Calculated properties

Within DFT-PBE, Ti2W2IrCu3 in #107 is found to have a DOS near EF (about ±0.2 eV) of 0.750 states/eV per atom. Within DFT-PBEsol, MgZnF4 in #65 (+3% shear strain between [010] and [001]) is found to have a computed band-gap energy of 4.7 eV. Within SevenNet-0 (machine-learned potential), Mg3Co5O8 in #6 (remark: not the ground state; without LO-TO splitting) is found to have a highest phonon wavenumber at q = 0 (without LO–TO splitting) of 514 cm^-1. spinel CdIn2O4 (+0.75% biaxial strain in the (001) plane) was studied in PET-MAD-S 1.6 (machine-learned potential), where its average volume per atom equals 14 Å³/atom. When unstrained CdIn2O4 (Fd-3m) is measured, the volume is 13.75 Å³/atom (diffraction). K2BrI in P4/mmm was studied in PET-MAD-S 1.6 (machine-learned potential), where its average volume per atom equals 36 Å³/atom. Mg2HgZnO4 in #99 was studied in DFT-PBE (remark: doubtful), where its DOS near EF (about ±0.2 eV) equals 0.046 states/eV per atom. Within DFT (LDA), Sc3InN4 in Cmmm (+2% uniaxial strain along [001]) is found to have an effective mass of electrons of 0.30 m_0. Cd2AsCl in #156 was studied in DFT-PBE, where its average volume per atom equals 31 Å³/atom. Within DFT-PBEsol, HfMn3Fe3SiGe5 in #3 is found to have a lattice parameter a of 4.941 Å, a unit cell dimension b of 7.959 Å, a lattice constant c of 4.960 Å, a ρ_calc of 8.825 g/cc, an average nearest-neighbor distance ⟨dNN⟩ of 2.475 Å and a conventional unit-cell parameter β of 119.5 °. InGaAlP3 in #44 (on the lattice of InGaAlAs3) was studied in PET-OMat-S (machine-learned potential), where its G_VRH equals 36.81 GPa, its polycrystalline Young's modulus (Hill) equals 83.81 GPa, its Poisson's ratio (Hill) equals 0.139, its polycrystalline longitudinal elastic wave velocity vl equals 5.157 km/s, its transverse elastic wave velocity in the polycrystal equals 3.341 km/s and its ΘD (elastic) equals 370.5 K. Ti3NbSi4 in #47 was studied in DFT-PBE, where its computed band-gap energy equals 0.0 eV. Fe4AsP in #99 was studied in PW91 (remark: doubtful: it includes the strain energy of another functional's geometry), where its enthalpy of formation equals -0.2 eV/atom.